## LaIrAl (Pnma), neutral Ir vacancy, 24-atom cell, from the pure elements
r²SCAN+SOC results
remark: doubtful: it includes the strain energy of another functional's geometry
E_f: 2.09 eV

## GaAl2N3 (I-4m2), (100) surface, 6.3 Å film
r²SCAN results
ionization potential (IP): 5.90 eV

## monoclinic Mg2PdAu8 (#12)
EAM (force field) results
wavenumber of the lowest-lying optical phonon at the Brillouin zone centre (negative if imaginary): 49.93 1/cm

## hexagonal tantalum(IV) selenide (TaSe2) (#187), free-standing 2D crystal, 3-layer-thick film
HSE06+D3(BJ) results
remark: doubtful: the cells may differ in a second way, such as a distortion that only some of them made, so their differences needn't come from the stated change
work function Φ: 5.61 eV
expt.: TaSe2 (P63/mmc): work function 5.5 eV (film, 4 layers, in-situ ultraviolet photoemission)

## trigonal GaAl3N2P2 (#156)
PBEsol+D3(BJ) results
remark: doubtful: it includes the strain energy of another functional's geometry
heat of formation: -0.59 eV/atom

## L12 TiCo3 (Pm-3m)
PBEsol results
density of states within about 0.4 eV of the Fermi energy: 1.271 states/eV per atom
spin polarisation near the Fermi level: -41.01 %
highest spin moment of any atom: 0.913 μ_B

## Th3P4-type Pa3As4
HISS results
density of states within about 0.4 eV of the Fermi energy: 0.829 states/eV per atom

## VMo3B4 (Pm)
LDA results
remark: doubtful: it includes the strain energy of another functional's geometry
heat of formation: -0.61 eV/atom

## cubic ZrRhCuIn(110) surface (#216), 4.5 Å thick
WC results
density of states within about 0.2 eV of the Fermi energy: 1.228 states/eV per atom

## orthorhombic CsRbPdH2 (#63)
LDA results
heat of formation: -0.31 eV/atom

## monoclinic Hf3Zr3Ti2N8 (#8), neutral N self-interstitial, 48-site supercell, all Δμ = 0 relative to the elemental phases
PBEsol results
E_f: 2.87 eV

## YRhGa (Pnma), (010) surface, 6.4 Å film
HISS results
remark: doubtful: it includes the strain energy of another functional's geometry
surface energy: 1.42 J m-2